Crystal, Symmetry, Case, observed, Method, Remark, Volume [Å³/atom]
InGaPAs, R3m, -, -, DFT-LDA, -, 23
SnGe2SiO8, Pmmm, biaxially strained by -0.75% in the (001) plane, -, rigid-ion Morse (force field), -, 10
B2NP, P3m1, -, -, r2SCAN meta-GGA, -, 9
Cr2MoCN2, Amm2, at 6 GPa, -, MACE-MPA-0 (machine-learned potential), -, 9
InBNP, R3m, -, -, DFT (PBE), -, 14
α-Ti, P6_3/mmc, biaxially strained by +2.4% in the (0001) plane, unstrained Ti (P63/mmc): volume 17.66 Å³/atom (diffraction), PET-MAD-S 1.6 (machine-learned potential), -, 18
GeBi2Sb2S7, P3m1, -, -, rev-vdW-DF2, -, 24
SnAuLu, F-43m, -, volume 23.58 Å³/atom (diffraction), optB88-vdW, -, 25
MnVZr, Imma, -, -, MACE-MPA-0 (machine-learned potential), -, 15
TiSi, Cmmm, +1.6% uniaxial deformation along [001], -, PET-MAD-S 1.6 (machine-learned potential), -, 15
TaMo, Cmmm, -, -, DFT-LDA, -, 16
Cu2ZnSnSSe3, Cm, -, -, r2SCAN meta-GGA, -, 22
Al3As2Sb, I-4m2, -, -, DFT (PBE), -, 26
Rb3NaH4, Fmm2, -, -, r2SCAN meta-GGA, -, 24
InGaAl2Sb4, Pmm2, -, -, DFT-LDA, -, 29
VAgSr3O6, R-3c, -, -, PBE+U, -, 14
S, P3_121, under 1.5 GPa pressure, "S (Fddd) at ambient pressure: volume 25.76 Å³/atom (298 K, diffraction)", PBE+D3(BJ), -, 21
NiPtCo2Si4, Pm, +1.2% uniaxial deformation along [010], -, SevenNet-l3i5 (machine-learned potential), -, 13
NbTaCN, P4/mmm, -, -, DFT (PBE), -, 11
Bi-IV, -, biaxially strained by -0.5% in the (100) plane, "unstrained Bi (R-3m): volume 35.07 Å³/atom (78 K, diffraction)", DFT (PBEsol), -, 31
PdCo3Rh6Mg4, P6_3/mmc, -, -, DFT (PBE), -, 16
TiCu, P63/mmc, -, TiCu (P4/mmm): volume 14.08 Å³/atom (diffraction), r2SCAN meta-GGA, doubtful, 16
In2AlAsSb2, Imm2, at 3 GPa, -, DFT-LDA, -, 28
AlRu2W, Fm-3m, -, -, DFT (PBE), -, 14
Cd2MgS2Se, P3m1, -, -, DFT-LDA, -, 25
InSn, P63/mmc, -0.5% biaxial strain in the (11-20) plane, -, DFT (PBEsol), -, 28
Zr2V3N5, R-3m, -, -, MACE-MPA-0 (machine-learned potential), -, 10
NiCoF4, Cmmm, biaxially strained by +3.6% in the (001) plane, -, MACE-MPA-0 (machine-learned potential), -, 12
Al2PAs, P-4m2, -, -, PET-MAD-S 1.6 (machine-learned potential), -, 22
HfSiO4, C2, -, HfSiO4 (I41/amd): volume 10.73 Å³/atom (diffraction), DFT (PBE), -, 20
TiNbAlC, P-3m1, -, -, PET-MAD-S 1.6 (machine-learned potential), -, 14
Zn3Cd2Se3Te2, R3m, -, -, DFT (PBEsol), -, 27